| formula | symmetry | functional | result | expt. |
|---|---|---|---|---|
| SrAu2Al2 | P4/nmm | r²SCAN | ΔE$_f$ -0.69 eV per atom | - |
| F$_6$SiTl$_2$Xe | I4/mmm | r²SCAN | density ρ 5.85 g/cc; signed distance to the hull of all other phases (positive above) 46 meV atom⁻¹; crystal binding energy relative to isolated atoms 3.96 eV per atom | - |
| cerium(III) vanadate | P3$_1$21 | HSE | calculated smallest direct band-gap energy E$_g$,dir 2.89 eV | CeVO4 (I41/amd): band gap = 1.8 eV (powder, diffuse reflectance) |
| double perovskite Ba$_2$NbO$_6$Sc | - | r²SCAN | maximum eigenvalue of the hole effective-mass tensor 2.08 m_e; m*$_{DOS}$,h 6.97 m_e; vertical energy spacing from the valence band edge to the next band below 0.00 eV; smallest separation ΔE$_{min}$ to the next band for near-edge hole states 0.00 eV | - |
| triclinic cupric tungstate | P$\bar{1}$ | constrained RPA (on PBEsol's bands without spin) | Hubbard parameter U of the frontier d bands in the constrained random-phase approximation 2.2 eV; cRPA Hund's coupling J for the frontier d bands 0.27 eV; cRPA U/W ratio of the frontier d bands 1.49; ion-to-ion electron-transfer cost over the orbitals' spread due to hopping 2.61 | - |
| Ba2ScUO6 | Fm-3m | r2SCAN+U | density ρ 7.03 g/cc; signed distance to the hull of all other phases (positive above) -78 meV atom⁻¹ | - |
| GeLi$_2$Sr | Pmmn | r²SCAN | magnetization M 0.00 μ_B/atom | - |
| RhS$_3$Sc | C2/m | r²SCAN | density ρ 4.22 g/cc; signed distance to the hull of all other phases (positive above) 86 meV atom⁻¹; crystal binding energy relative to isolated atoms 4.99 eV per atom | - |
| rubidium hexafluoroniobate(V) | P4$_2$/mcm | r²SCAN | magnetization M 0.00 μ_B/atom | - |
| BaPbRh$_2$Sb | I4mm | r²SCAN | volume per atom 25.5 Å3/atom | - |
| sodium fluoborate | I4$_1$/a | r2SCAN0 | calculated VBM–CBM gap 11.96 eV | - |
| GaNpOs | Imma | GGA-PBE | volume per atom 17.8 Å3/atom | - |
| B$_3$MoP$_5$ | P3m1 | r²SCAN | bulk modulus B 163 GPa | - |
| CsCuO$_2$ | Cmcm | r²SCAN | density ρ 4.33 g/cc; signed distance to the hull of all other phases (positive above) -78 meV atom⁻¹; crystal binding energy relative to isolated atoms 3.71 eV per atom | - |
| As$_2$Rb$_2$Sn | Ibam | HSE | calculated VBM–CBM gap 1.50 eV | - |
| CaMoN$_2$ | R3m | HSE | calculated VBM–CBM gap 0.68 eV | - |
| F$_{10}$Mn$_3$Ni$_2$ | C2/m | GGA-PBE | calculated VBM–CBM gap 0.96 eV | - |
| NaO$_6$RuSrTc | P2$_1$ | r²SCAN | ΔE$_f$ -1.92 eV per atom | - |
| GdMg$_3$ | Fm$\bar{3}$m | GGA-PBE | ΔE$_f$ -0.10 eV per atom | - |
| calcite CaCO3 | R-3c | r2SCAN+rVV10 | calculated VBM–CBM gap 5.79 eV | - |
| Cs2AgBiCl6 double perovskite | Fm-3m | HSEsol | calculated VBM–CBM gap 2.67 eV | band gap = 2.77 eV (double perovskite) |
| KIF4 | I4/mcm | r2SCAN+rVV10 | volume per atom 18.4 Å3/atom | - |
| In$_2$Ni$_5$O$_{16}$Si$_4$ | C2/m | r2SCAN+U | volume per atom 10.1 Å3/atom | - |
| Ni$_3$S$_8$Zr$_4$ | Cm | r²SCAN | ΔE$_f$ -1.47 eV per atom | - |
| Co$_3$FeSi$_4$Zr$_2$ | P$\bar{4}$m2 | r²SCAN | density ρ 6.55 g/cc; signed distance to the hull of all other phases (positive above) 14 meV atom⁻¹; crystal binding energy relative to isolated atoms 5.58 eV per atom; D(E$_F$) 0.40 per eV per atom | - |
| elpasolite Cs$_2$F$_6$LaNa | - | HSE | calculated smallest direct band-gap energy E$_g$,dir 8.97 eV | - |
| BaMn5O6 | P31m | r2SCAN+U | volume per atom 14.7 Å3/atom | - |
| IS$_3$ | C2/m | r2SCAN+D4 | ΔE$_f$ 0.07 eV per atom | - |
| AuCl$_2$CsI | I4/mmm | r2SCAN+rVV10 | volume per atom 34.1 Å3/atom | - |
| β-tin-type InSb | I-4m2 | r2SCAN+rVV10 | density ρ 7.25 g/cc; signed distance to the hull of all other phases (positive above) 155 meV atom⁻¹; crystal binding energy relative to isolated atoms 2.77 eV per atom; D(E$_F$) 0.38 per eV per atom | InSb (F-43m): cohesive energy = 523 kJ/mol; InSb (cubic, F-43m): density = 5.789 g/cm³ (single crystal, 298 K) |
| CoHf$_2$N$_2$ | I4/mmm | r²SCAN | ΔE$_f$ -1.56 eV per atom | - |
| CoSnTiY | F$\bar{4}$3m | r²SCAN | density ρ 6.70 g/cc; signed distance to the hull of all other phases (positive above) 739 meV atom⁻¹; crystal binding energy relative to isolated atoms 4.09 eV per atom; D(E$_F$) 0.64 per eV per atom | - |